Simulation summary

Formula, Space group, Case, Functional, Remark, Result, measured
GeSiO4, "C2, No. 5", "biaxial ε_∥ = +1.6%, (001) plane", DFT (LDA), doubtful, reciprocal of the direction-averaged inverse hole effective mass 3.211 m_e, -
2H-zinc sulfide, -, -, DFT-PBEsol, -, reciprocal of the direction-averaged inverse hole effective mass 0.439 m_e, "hole mass = 1.4 m_e (along c, top)"
anatase titanium dioxide, "I4_1/amd, No. 141", "(110) plane strained biaxially by +1%, remaining dimensions unchanged", DFT-PBEsol, doubtful, reciprocal of the direction-averaged inverse hole effective mass 1.421 m_e, "unstrained TiO2 (anatase, I41/amd): hole mass = 0.8 m_e"
HfSiC2, R3m, -, DFT-r2SCAN, doubtful, reciprocal of the direction-averaged inverse hole effective mass 1.095 m_e, -
AlAsO4, P3221, -, DFT-PBEsol, doubtful, reciprocal of the direction-averaged inverse hole effective mass 4.008 m_e, -
Al3P2As, "P3m1, No. 156", shear strain of +1.12% between the [11-20] and [1-100] directions, DFT-PBEsol, -, reciprocal of the direction-averaged inverse hole effective mass 0.352 m_e; strain-induced change in total energy 0.390 meV per atom; stress in shear 0.534 GPa, -
BiSb3S6, -, isolated sheet, GLLB-SC, -, reciprocal of the direction-averaged inverse hole effective mass 1.648 m_e, -
SnGeBi4S8, -, isolated sheet, PW91, -, reciprocal of the direction-averaged inverse hole effective mass 0.804 m_e, -
ScAlNb2O8, C222, -, DFT-r2SCAN, doubtful, reciprocal of the direction-averaged inverse hole effective mass 3.397 m_e, -
potassium strontium vanadate, "Pnma, No. 62", "biaxial ε_∥ = -3%, (100) plane", rSCAN, -, reciprocal of the direction-averaged inverse hole effective mass 2.064 m_e, -
Sc2GaAlO6, "Cm, No. 8", pressurized to 5 GPa, DFT-PBE, doubtful, reciprocal of the direction-averaged inverse hole effective mass 5.229 m_e, -
SiGe3C4, P-43m, +1% uniaxial strain along [001], DFT-PBEsol, -, reciprocal of the direction-averaged inverse hole effective mass 0.481 m_e; strain-induced change in total energy 0.939 meV per atom; uniaxial tensile stress (negative in compression) 2.827 GPa, -
CdHgH3F, "Amm2, No. 38", -, DFT-r2SCAN, -, reciprocal of the direction-averaged inverse hole effective mass 0.496 m_e, -
HfTi2O6, "P-3m1, No. 164", fixed HfZr2O6 cell, DFT-PBEsol, -, reciprocal of the direction-averaged inverse hole effective mass 0.659 m_e, -
CdZnSi2O6, "R3, No. 146", "uniaxially strained by +3% along [1-100], zero transverse strain", DFT-PBEsol, doubtful, reciprocal of the direction-averaged inverse hole effective mass 2.131 m_e, -
HfPtS2Se2, "Pm, No. 6", shear strain of +6.75% between the [010] and [100] directions, PBE+D3(BJ), -, reciprocal of the direction-averaged inverse hole effective mass 0.548 m_e; strain-induced change in total energy 4.384 meV per atom; stress in shear 0.969 GPa, -